DFT results

| formula | symmetry | experimental value | method | calculated E_g [eV] |
|---|---|---|---|---|
| Rb | P63/mmc | Rb (Im-3m): band gap = 0 eV (a metal, no gap) | r2SCAN meta-GGA | 0.00 |
| KGeBr₃ | R3c | - | DD-r2SCANH with spin-orbit coupling | 3.00 |
| Li₂ThBr₆ (lithium thorium bromide) | P3̄1m | - | r2SCAN+rVV10 | 4.17 |
| Be₂BrF₃ | P2₁ | - | HSE06 hybrid DFT | 6.75 |